Crystal & Symmetry & Case & Functional & Result & expt. \\
\hline
Mg$_3$La$_3$Pt$_2$Ni & No. 189 & - & PET-OMat-S (machine-learned potential) & shear modulus (Hill average) 21.84 GPa; Young's modulus (Hill average) 58.86 GPa; elastic constant C11 83.39 GPa; elastic constant C12 44.83 GPa; elastic constant C13 58.61 GPa; elastic constant C33 94.98 GPa & - \\
LaAg$_4$In & No. 65 & - & r²SCAN & density 8.639 g/cm³; mean distance to the nearest neighbour 2.910 Å; lattice constant a 5.648 Å; lattice constant b 9.874 Å; lattice constant c 4.723 Å; mean distance from the Ag site to its first shell of neighbours 2.984 Å & - \\
TlCdCrI$_6$ & No. 149 & - & rMS-RPBEl & net moment 0.3 μB per atom & - \\
Ag2VPO6 & C2/m & +1% biaxial strain in the (100) plane & HSE06 & volume 13 Å³ per atom & unstrained Ag2VPO6 (C2/m): volume = 12.33 Å³/atom (diffraction) \\